Computed values

| compound | space group | case | observed | functional | remark | calculated band-gap energy [eV] |
|---|---|---|---|---|---|---|
| BeGeN$_2$ | Pna2$_1$ | - | BeGeN2 (Pmc21): band gap 4.9 eV (powder, diffuse reflectance) | HSE | - | 5.03 |
| InSbSe | Pnma | - | - | HSE | - | 1.47 |
| NdClF2 | R-3m, no. 166 | - | - | HSE | 4f levels left out | 7.18 |
| La$_2$Y$_2$O$_5$ | R$\bar{3}$m | - | - | r²SCAN | - | 0.00 |
| In$_4$S$_3$ | Pnma | - | - | HSE | - | 1.76 |
| Y$_3$Au$_3$Bi$_4$ | P3m1 | - | - | HSE | - | 0.00 |
| Mg$_{31}$ZnO$_{32}$ | Pm$\bar{3}$m | - | - | DD-r2SCANH with spin-orbit coupling | - | 8.37 |
| P2-NaCoO$_2$ | - | - | - | r2SCAN+U | - | 2.71 |
| KBaPb$_2$Hf$_2$TiTaS$_{12}$ | P1 | - | - | r²SCAN | - | 0.84 |
| MgZn$_7$Se$_8$ | F$\bar{4}$3m | - | - | r2SCANh | - | 2.56 |
| Ga6O | R-3m | no spin | - | HSE | - | 0.10 |
| BiInSe$_2$ | R$\bar{3}$m | - | - | HSE | without spin-orbit coupling | 0.00 |
| YNb$_3$S$_6$ | P6$_3$22 | - | - | HSE | - | 1.00 |
| Zn$_2$In$_3$Sn | P$\bar{4}$m2 | - | - | r²SCAN | - | 0.00 |
| YNbOTe$_2$ | R$\bar{3}$m | - | - | HSE06+D3 | - | 0.00 |
| TaNb2Mo3 | P-3m1 | - | - | r²SCAN | - | 0.00 |
| Sc$_2$S$_3$ | Immm | - | Sc2S3 (Fddd): band gap 2.8 eV | HSE | - | 2.01 |
| LiAgGe | P6$_3$/mmc | - | - | GGA-PBEsol | - | 0.00 |
| Al$_2$CO | I$\bar{4}$2d | - | - | r2SCAN+rVV10 | - | 2.28 |
| Bi$_2$Sn$_3$Te$_6$ | C2/m | - | - | r2SCAN+rVV10 | - | 0.16 |
| Ba$_4$Mo$_6$O$_{19}$ | I23 | - | - | HSE | - | 1.58 |
| CuBe$_2$GaSe$_4$ | I$\bar{4}$ | - | - | DD-RSH-CAM with spin-orbit coupling | - | 2.96 |
| AgCr(SeO$_3$)$_2$ | R$\bar{3}$ | - | - | HSE | - | 3.52 |
| Li$_3$ScTiV$_3$Co$_5$Ge$_5$ | Imm2 | - | - | HSE | - | 0.00 |
| Ga4GeSe4 | I-4 | - | - | r2SCANh | - | 2.22 |
| SnP$_2$Se$_3$S$_3$ | R3 | - | - | HSE | - | 1.52 |
| Sc$_3$ON$_2$ | Immm | - | - | r²SCAN | - | 0.00 |
| CdAl4As4S | R3m | - | - | r²SCAN | - | 1.96 |
| Sc$_2$WO$_6$ | P4$_2$/mnm | - | - | r2SCAN+U | - | 2.99 |
| MgGa$_2$SnN$_4$ | I$\bar{4}$2m | - | - | r²SCAN | - | 1.65 |
| Th3P4 | I-43d | - | band gap 0.44 eV (experimental value quoted from Schoenes et al.) | HSE | - | 0.64 |
| CaSiTeO$_6$ | P$\bar{3}$1c | - | - | TASK | - | 5.04 |